{"compound": "As3LiO8", "space_group": "C2/m", "system": "+3% biaxial strain in the (001) plane", "method": "DFT-r2SCAN", "length of lattice vector a [Å]": 8.133, "b [Å]": 5.444, "cell parameter along the c axis [Å]": 6.556, "crystal density [g/cm3]": 4.129, "mean nearest-neighbor separation [Å]": 1.732, "shortest O–neighbor distance in the first coordination shell [Å]": 1.624}
{"compound": "CV2", "space_group": "P-3m1", "system": "+2.4% uniaxial strain along [0001]", "method": "HISS", "N(E) within ~0.2 eV of EF [states/eV per atom]": 0.329, "mean magnitude of the group velocity on the Fermi surface [10⁵ m/s]": 2.844, "strain-induced change in total energy [meV/atom]": 9.623, "uniaxial stress (tension positive) [GPa]": 11.78}
{"compound": "Cd3HfRh8", "space_group": "P3m1", "method": "DFT-PBEsol", "second-order elastic constant C33 [GPa]": 327.3, "second-order elastic constant C44 [GPa]": 29.75, "νH": 0.368, "polycrystalline longitudinal sound velocity [km s⁻¹]": 4.867, "transverse elastic wave velocity in the polycrystal [km s⁻¹]": 2.221, "Debye temperature from elastic constants [K]": 297.2}
{"compound": "AgScSe4Si", "space_group": "I-4", "method": "r2SCAN-L", "formation energy from the elements [eV/atom]": -0.79}
{"compound": "GaInP2", "space_group": "P3m1", "method": "DFT-PBEsol", "theoretical energy band gap [eV]": 0.65, "experiment": "GaInP2 (phase not stated): band gap 1.86 eV (lattice-matched to GaAs; varies with ordering)"}
{"compound": "Sc5CoGa4", "space_group": "P4/mmm", "system": "-3% biaxial strain in the (001) plane", "method": "PBEsol+DMFT", "long-time d-shell moment in the paramagnet (maximum over sites) [μ_B]": 0.441, "largest instantaneous d-shell moment m_inst [μ_B]": 1.479, "mass enhancement m*/m": 1.300}
{"compound": "V3As2", "space_group": "P4/m", "method": "DFT-r2SCAN", "remark": "doubtful", "length of lattice vector a [Å]": 9.494, "cell parameter along the c axis [Å]": 3.339, "crystal density [g/cm3]": 6.679, "mean nearest-neighbor separation [Å]": 2.487, "experiment": "a = 9.413, c = 3.336 Å (diffraction)"}
{"compound": "ordered Rh5Sn0.5Ge2.5", "space_group": "Pm", "system": "+3% biaxial strain in the (001) plane, other dimensions held", "method": "DFT-PBEsol", "N(E) within ~0.4 eV of EF [states/eV per atom]": 0.581, "strain-induced change in total energy [meV/atom]": 33.86, "average in-plane stress (tensile positive) [GPa]": 11.66}
{"compound": "Co4FePt", "space_group": "Pmm2", "method": "DFT-PBEsol", "N(E) within ~0.2 eV of EF [states/eV per atom]": 0.981, "DOS spin polarization near EF [%]": -63.59, "maximum local spin moment [μ_B]": 2.631, "atomic orbital magnetic moment (most magnetic element) [μ_B]": 0.064}
{"compound": "La3NOS2", "space_group": "C2/m", "method": "DFT-r2SCAN", "length of lattice vector a [Å]": 15.87, "b [Å]": 4.086, "cell parameter along the c axis [Å]": 10.06, "crystal density [g/cm3]": 5.251, "mean nearest-neighbor separation [Å]": 2.507, "angle between the a and c axes of the conventional cell [degrees]": 97.81}
{"compound": "CoFePd5", "space_group": "R3m", "method": "PET-OMat-S (machine-learned potential)", "volume per atom [Å^3/atom]": 14.4}
{"compound": "Co6Fe2La3Ni", "space_group": "R-3m", "method": "DFT-PBEsol", "volume per atom [Å^3/atom]": 14.5}
{"compound": "Co9Ga2Zn", "space_group": "P4/mmm", "method": "DFT (LDA)", "N(E) within ~0.4 eV of EF [states/eV per atom]": 1.505, "DOS spin polarization near EF [%]": -66.30, "maximum local spin moment [μ_B]": 1.499}
{"compound": "ordered In0.4Al0.6As0.6Sb0.4", "space_group": "Imm2", "system": "+1% biaxial strain in the (001) plane", "method": "PBE0", "theoretical energy band gap [eV]": 1.67}
{"compound": "BaO6SbTa", "space_group": "P312", "method": "HLE17", "median of the optical transition energies [eV]": 8.947}
{"compound": "MoNi3", "space_group": "P63/mmc", "method": "DFT-r2SCAN", "crystal density [g/cm3]": 9.724, "mean nearest-neighbor separation [Å]": 2.513, "length of lattice vector a [Å]": 5.032, "cell parameter along the c axis [Å]": 4.237, "mean bond length between the Ni site and its 12 nearest neighbours [Å]": 2.542}
{"compound": "C18H8N4O2", "space_group": "C2/m", "system": "at 2 GPa", "method": "r2SCAN+D3(BJ)", "theoretical lowest direct bandgap [eV]": 1.622}
{"compound": "CdS", "space_group": "R3m", "system": "-1.5% uniaxial strain along [1-100]", "method": "DFT (LDA)", "electron effective mass [m₀]": 0.12, "experiment": "unstrained CdS (P63mc): electron mass 0.2 m_e (0 K)"}
{"compound": "tetragonal Mo5Si3", "space_group": "I4/mcm", "system": "at 6 GPa", "method": "DFT-r2SCAN", "relative volume variation [%]": -2.210}
{"compound": "AsBiGa2", "space_group": "I-42d", "system": "at 4.5 GPa", "method": "PET-OMAD-S (machine-learned potential)", "volume per atom [Å^3/atom]": 24.8}
{"compound": "C2F6Hg2O6S2", "space_group": "P-1", "system": "at 1.5 GPa", "method": "TASK", "theoretical energy band gap [eV]": 4.53}
{"compound": "SnCu3O4", "space_group": "Amm2", "method": "BEEF-vdW", "N(E) within ~0.4 eV of EF [states/eV per atom]": 0.571}
{"compound": "C16H22O8", "space_group": "P-1", "system": "at 2 GPa", "method": "r2SCAN+D3(BJ)", "remark": "doubtful: two programs disagree under rVV10", "length of lattice vector a [Å]": 6.302, "b [Å]": 7.296, "experiment": "C16H22O8 (P-1): a = 7.752, b = 9.354, c = 6.814 Å (293 K, X-ray diffraction, on the paper's own axes)"}
{"compound": "ordered LiAl0.5Ga0.5S0.5Se1.5", "space_group": "P1", "method": "DFT-HSE06", "formation energy from the elements [eV/atom]": -1.18}
{"compound": "FeRh2Zn", "space_group": "P4/mmm", "method": "SCAN+rVV10", "magnetic moment [μB/atom]": 1.14}
{"compound": "Fe3PtNi12", "space_group": "P4/mmm", "method": "EAM (force field)", "volume per atom [Å^3/atom]": 11.1}
{"compound": "Ag6GaHg", "space_group": "P4/mmm", "method": "DFT-r2SCAN", "bulk modulus K [GPa]": 95}
{"compound": "Nb3B2", "space_group": "P4/mbm", "system": "+3% uniaxial strain along [110], other dimensions held", "method": "DFT-PBEsol", "N(E) within ~0.2 eV of EF [states/eV per atom]": 0.271, "strain-induced change in total energy [meV/atom]": 14.99, "uniaxial stress (tension positive) [GPa]": 13.22}
{"compound": "ZrTeSe4", "space_group": "C2/m", "method": "DFT (LDA)", "electron effective mass [m₀]": 0.12}
{"compound": "ordered Ag3Ta0.5Nb0.5S4", "space_group": "P-4m2", "method": "DD-RSH-CAM", "theoretical energy band gap [eV]": 3.50}
{"compound": "Ge3SSe2", "space_group": "Amm2", "method": "r2SCAN-L", "remark": "doubtful: it includes the strain energy of another functional's geometry", "formation energy from the elements [eV/atom]": -0.15}
{"compound": "AgAl4Au3O8", "space_group": "R-3m", "method": "r2SCAN+D4", "lowest zone-centre optic mode frequency (negative when imaginary) [cm-1]": 90.59}